DFT results

An isolated sheet of Hf3 S5 Se3 Ti1 was studied in r2SCAN-L, where its ionization energy equals 5.86 eV.
Within HSE06, a (100)-oriented surface of silicon disulfide in Pna2_1 (11.7 Å thick) is found to have an ionization energy of 6.97 eV.
A (11-20)-oriented surface of Cr1 Li1 Se2 in R-3m (11.0 Å thick) was studied in r2SCAN+rVV10, where its ionization energy equals 5.08 eV.
Within PBEsol, a (100)-oriented surface of melilite-type Ba2CuGe2O7 (12.7 Å thick) is found to have an ionization energy of 4.08 eV.
A (110)-oriented surface of tin selenide in I4/mmm (6.0 Å thick) was studied in HSE06, where its ionization energy equals 4.44 eV. When SnSe (orthorhombic (GeS-type, Pnma)) is measured, the ionisation energy is 4.92 eV ((100) face, XPS secondary cut-off).
An isolated sheet of Mo1 Se2 Te2 W1 in Cm (number of layers: 2) was studied in LDA, where its ionization energy equals 5.16 eV.
A (001)-oriented surface of lutetium tantalate in C2/m (13.4 Å thick) was studied in PBEsol, where its ionization energy equals 7.45 eV.
Within rSCAN, a (11-20)-oriented surface of La1 Se1 Te1 Tl1 in R3m (8.9 Å thick) is found to have an ionization energy of 4.76 eV.
A (100)-oriented surface of Br5 Cs2 Mo1 O1 in I4mm (3.7 Å thick) was studied in r²SCAN, where its ionization energy equals 5.85 eV.
An isolated sheet of Al2 Mg2 Se3 Te2 in P-3m1 (1 monolayer) was studied in HISS, where its ionization energy equals 5.92 eV.
Within r²SCAN, the (010) surface of CsSnF3 in Pnma (4.5 Å film) is found to have an ionization energy of 5.71 eV.
Within HLE16, the (110) surface of HgZnSe2 in I-42d (10.4 Å film) is found to have an ionization energy of 7.12 eV.
Within r²SCAN, the (11-20) surface of SrMgZn2Si2 in P-3m1 (4.2 Å film) is found to have an ionization energy of 3.87 eV.
The (001) surface of Pb3SeTe2 in Immm (20.1 Å film) was studied in PBEsol, where its ionization energy equals 4.54 eV.
Within r²SCAN, a (110)-oriented film of Ba1 Pd1 S2 (about 11 Å thick, with strontium in place of the outermost barium) is found to have an ionization energy of 3.82 eV.
A sheet of TeSe2 in C2 (1 layer) was studied in LDA, where its ionization energy equals 5.71 eV.